tetragonal ScCdPt₂In₂ [P4̄m2]; PET-OMAD-S (machine-learned potential); modulus of rigidity (Hill average): 17.77 GPa; VRH Young's modulus: 50.26 GPa; c11: 123.8 GPa; c12: 87.48 GPa; c13: 81.94 GPa; c33: 123.7 GPa
tetragonal V₂RuNiSn₂ [I4̄2d]; DFT (PBEsol); modulus of rigidity (Hill average): 51.98 GPa; VRH Young's modulus: 140.6 GPa; c11: 239.2 GPa; c12: 119.8 GPa; c13: 117.4 GPa
monoclinic C₄SiGe₅ [Cm]; GFN1-xTB (tight binding); modulus of rigidity (Hill average): 60.17 GPa; VRH Young's modulus: 154.9 GPa; νH: 0.287; estimated Vickers hardness (empirical correlation): 9.085 GPa; polycrystalline longitudinal sound velocity: 6.314 km s⁻¹; shear sound speed (polycrystalline): 3.451 km s⁻¹
tetragonal Mg₃TiIr₄ [P4/mmm]; SevenNet-0 (machine-learned potential); modulus of rigidity (Hill average): 47.96 GPa; VRH Young's modulus: 131.3 GPa; c11: 251.9 GPa; c12: 108.9 GPa; c13: 148.1 GPa; c33: 190.8 GPa
tetragonal AgZn₂GaO₄ [I4̄2m]; SevenNet-0 (machine-learned potential); modulus of rigidity (Hill average): 28.28 GPa; VRH Young's modulus: 78.55 GPa; c11: 149.8 GPa; c12: 114.8 GPa; c13: 105.4 GPa; c33: 123.5 GPa
LaPt3Ga4 [P4/mmm]; PET-OMAD-S (machine-learned potential); modulus of rigidity (Hill average): 13.18 GPa; VRH Young's modulus: 38.13 GPa; c11: 135.4 GPa; c12: 103.0 GPa; c13: 110.5 GPa; c33: 138.5 GPa
orthorhombic PdSn₂ [Pnnm]; PET-MAD-S 1.6 (machine-learned potential); modulus of rigidity (Hill average): 22.43 GPa; VRH Young's modulus: 61.48 GPa; νH: 0.370; polycrystalline longitudinal sound velocity: 3.615 km s⁻¹; shear sound speed (polycrystalline): 1.641 km s⁻¹; Debye temperature ΘD from the average sound velocity: 194.1 K [expt.: PdSn2 (tetragonal, I41/acd): Debye temperature 172.2 K (calorimetric, low-temperature heat capacity)]
orthorhombic Ta₃W₄Mo [Pmm2]; PET-OMAD-S (machine-learned potential); modulus of rigidity (Hill average): 98.53 GPa; VRH Young's modulus: 261.2 GPa; νH: 0.326; polycrystalline longitudinal sound velocity: 4.709 km s⁻¹; shear sound speed (polycrystalline): 2.395 km s⁻¹; Debye temperature ΘD from the average sound velocity: 313.2 K
tetragonal Ta₃Mn [P4/mmm]; PET-OMAD-S (machine-learned potential); modulus of rigidity (Hill average): 53.38 GPa; VRH Young's modulus: 147.2 GPa; c11: 266.0 GPa; c12: 183.0 GPa; c13: 155.6 GPa; c33: 295.5 GPa
hexagonal ZrMoSe₄ [P6̄m2]; DFT-LDA; modulus of rigidity (Hill average): 20.27 GPa; VRH Young's modulus: 53.25 GPa; c11: 133.2 GPa; c12: 59.80 GPa; c13: 13.90 GPa; c33: 52.71 GPa
orthorhombic Fe₄AsP [Imma]; PET-OMat-S (machine-learned potential) (remark: not the ground state); modulus of rigidity (Hill average): 55.20 GPa; VRH Young's modulus: 148.0 GPa; νH: 0.341; polycrystalline longitudinal sound velocity: 5.485 km s⁻¹; shear sound speed (polycrystalline): 2.696 km s⁻¹; Debye temperature ΘD from the average sound velocity: 393.7 K
La2InCd [P4/mmm]; PET-MAD-S 1.6 (machine-learned potential); modulus of rigidity (Hill average): 8.68 GPa; VRH Young's modulus: 24.47 GPa; c11: 45.46 GPa; c12: 44.52 GPa; c13: 43.71 GPa; c33: 54.56 GPa
trigonal TaNb₂SiC₄ [P3m1]; PET-OMat-S (machine-learned potential); modulus of rigidity (Hill average): 55.71 GPa; VRH Young's modulus: 152.3 GPa; c11: 276.2 GPa; c12: 129.9 GPa; c13: 140.6 GPa; c33: 350.4 GPa
monoclinic Zn₄Se₃Te [Cm]; Stillinger-Weber (force field); modulus of rigidity (Hill average): 33.15 GPa; VRH Young's modulus: 86.60 GPa; νH: 0.306; polycrystalline longitudinal sound velocity: 4.713 km s⁻¹; shear sound speed (polycrystalline): 2.491 km s⁻¹; Debye temperature ΘD from the average sound velocity: 286.1 K
trigonal PbVAsO₆ [P312]; PET-OMat-S (machine-learned potential); modulus of rigidity (Hill average): 48.49 GPa; VRH Young's modulus: 126.4 GPa; c11: 230.5 GPa; c12: 109.5 GPa; c13: 57.29 GPa; c33: 123.5 GPa
Ta4P4Te3Se [C2]; PET-MAD-S 1.6 (machine-learned potential); modulus of rigidity (Hill average): 70.75 GPa; VRH Young's modulus: 169.0 GPa; highest Γ-point phonon frequency of the simulation cell: 353.2 cm^-1; TaPSe–TaPTe mixing energy (Immm endmembers as reference): 13.97 meV/atom; νH: 0.195; polycrystalline longitudinal sound velocity: 4.438 km s⁻¹
Cu2CdSiS2Se2 [C2]; MACE-MPA-0 (machine-learned potential); modulus of rigidity (Hill average): 23.06 GPa; VRH Young's modulus: 61.54 GPa; νH: 0.334; polycrystalline longitudinal sound velocity: 4.416 km s⁻¹; shear sound speed (polycrystalline): 2.204 km s⁻¹; Debye temperature ΘD from the average sound velocity: 265.1 K
tetragonal Li₂Mg₂SbBi [P4mm]; PET-OMat-S (machine-learned potential); modulus of rigidity (Hill average): 10.93 GPa; VRH Young's modulus: 28.51 GPa; c11: 57.51 GPa; c12: 2.02 GPa; c13: 12.60 GPa; c33: 49.69 GPa
Sc3Ru2Cd [P4/mmm]; PET-OMAD-S (machine-learned potential); modulus of rigidity (Hill average): 50.44 GPa; VRH Young's modulus: 130.7 GPa; c11: 212.6 GPa; c12: 62.68 GPa; c13: 70.79 GPa; c33: 139.7 GPa
cubic Y₄Se₃S [Pm3̄m]; DFT-LDA; modulus of rigidity (Hill average): 41.13 GPa; VRH Young's modulus: 108.4 GPa; c11: 245.8 GPa; c12: 25.96 GPa; c44: 18.23 GPa; νH: 0.318
tetragonal W₄MoAl [P4/mmm]; PET-MAD-S 1.6 (machine-learned potential); modulus of rigidity (Hill average): 92.25 GPa; VRH Young's modulus: 242.8 GPa; c11: 335.8 GPa; c12: 162.3 GPa; c13: 162.2 GPa; c33: 333.9 GPa
CdMn2NAs [Cmcm]; SevenNet-l3i5 (machine-learned potential) (remark: doubtful: it relaxed to a cell whose proportions differ from the given one's by over 8%); modulus of rigidity (Hill average): 15.73 GPa; VRH Young's modulus: 43.24 GPa; νH: 0.374; polycrystalline longitudinal sound velocity: 3.360 km s⁻¹; shear sound speed (polycrystalline): 1.506 km s⁻¹; Debye temperature ΘD from the average sound velocity: 205.5 K
tetragonal MgTiRu₂ [P4/mmm]; PET-OMat-S (machine-learned potential); modulus of rigidity (Hill average): 70.44 GPa; VRH Young's modulus: 181.6 GPa; c11: 266.2 GPa; c12: 97.36 GPa; c13: 97.58 GPa; c33: 190.9 GPa
tetragonal SnPbTi₂O₆ [P4mm]; MACE-MPA-0+D3(BJ) (machine-learned potential); modulus of rigidity (Hill average): 27.20 GPa; VRH Young's modulus: 71.03 GPa; c11: 158.8 GPa; c12: 71.89 GPa; c13: 39.41 GPa; c33: 48.64 GPa